compound, space group, case, experiment, theory, remark, result
CdBeSe2, Pmn2_1, -, -, DFT-r2SCAN, without LO-TO splitting, highest Γ-point phonon frequency 512 cm-1
Ge2N2O, Cmc2_1, -, "Ge2N2O (phase not stated): refractive index 1.8 (film, GeO2 layer nitrided by long ammonia anneal)", DFT-PBEsol, -, "orientationally averaged electronic relative permittivity εr,∞ 4.159; zero-frequency electronic refractive index (directional average) 2.039"
A15 V3Au, Pm-3n, -, V3Au (Pm-3m): volume 15.57 Å³/atom (diffraction), DFT (LDA), -, average volume per atom 13.6 Å³ per atom
Pd5Mn, Cmmm, -, -, PBEsol+SOC, -, average DOS within approximately ±0.2 eV of the Fermi level 1.151 states/eV per atom; maximum atom-resolved spin moment 3.891 μB; largest single-atom μ_orb (magnitude) 0.013 μB
PbCaSeO6, P312, -, -, DFT-HSE06, -, "calculated direct gap Eg,dir 3.431 eV; polycrystalline shear modulus in the Voigt-Reuss-Hill approximation 47.95 GPa; aggregate Young's modulus Y (VRH) 124.5 GPa; elastic stiffness c11 236.9 GPa; elastic stiffness c12 125.9 GPa; elastic stiffness c13 47.31 GPa"
WIn3Te2, I4/mmm, -, -, DFT-r2SCAN, -, lowest zone-center optical phonon frequency (negative if imaginary) -25.75 cm-1
SnCd3Te4, I-42m, -, -, DFT-PBEsol, -, "lowest zone-center optical phonon frequency (negative if imaginary) 24.19 cm-1; orientationally averaged electronic relative permittivity εr,∞ 9.761; zero-frequency electronic refractive index (directional average) 3.124"
SnCu2, Fd-3m, -, -, SCAN, doubtful: it includes the strain energy of another functional's geometry, ΔHf 0.12 eV per atom
Y3Sc2InN6, P4/mmm, -, -, optB88-vdW, -, average volume per atom 13.4 Å³ per atom
In2Al2NAsSb2, Fmm2, -, -, DFT (LDA), -, ΔHf -0.22 eV per atom
BiLi2Rb, Pmmn, -, -, SevenNet-0 (machine-learned potential), -, "polycrystalline shear modulus in the Voigt-Reuss-Hill approximation 9.77 GPa; aggregate Young's modulus Y (VRH) 24.40 GPa; ω_max(Γ) of the simulation cell 351.4 cm-1; Hill-averaged Poisson ratio 0.249; polycrystalline longitudinal sound velocity 2.655 km/s; speed of sound (shear waves, polycrystal) 1.534 km/s"
Zn2HgSeTe2, Imm2, -, -, BEEF-vdW, without LO-TO splitting, highest Γ-point phonon frequency 181 cm-1
Zn2CdRbCsO4, Cm, -, -, DFT (LDA), -, average volume per atom 16.1 Å³ per atom
GaPd3, Pm-3m, -, -, AM05, without LO-TO splitting, highest Γ-point phonon frequency 231 cm-1
CuV2O4, Fd-3m, -, -, PBEsol+SOC, not the ground state, magnetization M 0.40 μ_B/atom
Lu2BaAs2, I4/mmm, -, -, PET-MAD-S 1.6 (machine-learned potential), -, bulk modulus B 40 GPa
3R-MoS2, R3m, uniaxial strain ε = -1% along [1-100], unstrained MoS2 (R3m): volume 17.61 Å³/atom (diffraction), GFN1-xTB (tight binding), doubtful: it relaxed to a cell whose proportions differ from the given one's by over 8%, average volume per atom 17.7 Å³ per atom
V3NbTa2C3, P3m1, -, -, DFT-PBEsol, -, average volume per atom 12.2 Å³ per atom
stannite SnCdCu2Se4, I-42m, "+4.5% strain along [001], no Poisson relaxation", -, DFT-r2SCAN, -, total energy per atom referenced to zero strain 11.34 meV per atom; σ_uniaxial (tensile > 0) 3.224 GPa
ordered Cs0.2K0.8H, C2/m, -, -, MACE-MPA-0 (machine-learned potential), -, average volume per atom 24.3 Å³ per atom
Sc4Ba3O9, R-3m, -, -, DFT-r2SCAN, -, low-frequency dielectric constant 26.1
Zn2RhSc, I4/mmm, -, -, r2SCAN-L, -, average volume per atom 15.4 Å³ per atom
Sn2WSSe5, P3m1, -, -, r2SCAN+rVV10, -, lowest zone-center optical phonon frequency (negative if imaginary) 19.28 cm-1
RbNa5H6, P-62m, -, -, DFT-r2SCAN, -, "orientationally averaged electronic relative permittivity εr,∞ 2.896; zero-frequency electronic refractive index (directional average) 1.702; birefringence Δn (ne − no) -0.004"